DFT results

Calculations on delafossite AgInO₂ (#166) (-2.4% uniaxial strain along [1-100]) with PET-OMat-S (machine-learned potential) yield an average volume per atom of 15.2 Å³/atom. In experiments on unstrained AgInO2 (R-3m), the volume is 14.63 Å³/atom (diffraction). Calculations on CaCdSe2 (P4/mmm) (on the lattice of CaMgSe2) with HLE17 yield a calculated Eg (direct) of 0.778 eV. With PET-OMat-S (machine-learned potential), we obtain for CsK₂TlCl₄ (cesium potassium thallium chloride) (#10) an average volume per atom of 35.9 Å³/atom. Calculations on RbPBr6 (C2/m) (-1.5% biaxial strain in the (001) plane) with HSE06 yield a calculated Eg (direct) of 1.713 eV, a strain energy of 0.371 meV atom⁻¹ and an average in-plane stress (σxx + σyy)/2 (tensile > 0) of -0.114 GPa. Calculations on BaPdLiIn (R3m) with r²SCAN yield a D(E) averaged from about 0.2 eV below to about 0.2 eV above EF of 0.809 states/eV per atom and an average vF of 3.723 10⁵ m/s. With PET-OMAD-S (machine-learned potential), we obtain for AlGa₃SnSb₂Te (#8) a bulk modulus B0 of 45 GPa. With HISS+SOC, we obtain for La₄PAsSb₂ (#10) (+1% uniaxial strain along [001]) a D(E) averaged from about 0.2 eV below to about 0.2 eV above EF of 0.051 states/eV per atom, a strain energy of 0.897 meV atom⁻¹ and a uniaxial stress (tension positive) of 0.904 GPa. Calculations on intermetallic Ag₅AuCu₂ (#139) with r²SCAN yield an average volume per atom of 15.9 Å³/atom. With PET-MAD-S 1.6 (machine-learned potential), we obtain for Ga₃AlAs₂Sb₂ (#156) (-2% biaxial strain in the (11-20) plane) a lowest ω_opt(Γ) (< 0 if imaginary) of 42.10 cm-1. With r²SCAN, we obtain for CsAcS2 (P63/mmc) a total (electronic + ionic) dielectric constant of 11.0. Calculations on cubic perovskite BaZrO₃ (+1.5% shear strain between [110] and [001]) with HSE06 yield a calculated band gap Eg of 4.59 eV. Experiment gives unstrained BaZrO3 (perovskite, Pm-3m) a band gap of 5.0 eV (powder, optical spectroscopy). With r²SCAN, we obtain for Au3Ag (I4/mmm) a density of 16.62 g/cc, a mean NN distance of 2.907 Å, a unit-cell edge length a of 4.111 Å, a c-axis lattice parameter of 8.265 Å and an average Au-site bond length (12 nearest neighbors) of 2.912 Å. With LDA, we obtain for intermetallic GaPd₂Cu (#225) an average volume per atom of 13.1 Å³/atom. With r²SCAN, we obtain for BaSrNBr (#160) an average volume per atom of 26.5 Å³/atom. Calculations on Cu₂ZnHfS₄ (copper zinc hafnium sulfide) (#121) with PBEsol (remark: doubtful) yield a total (electronic + ionic) dielectric constant of 11.1. Calculations on intermetallic YRuZn (#187) with BEEF-vdW yield an E_f of -0.29 eV per atom.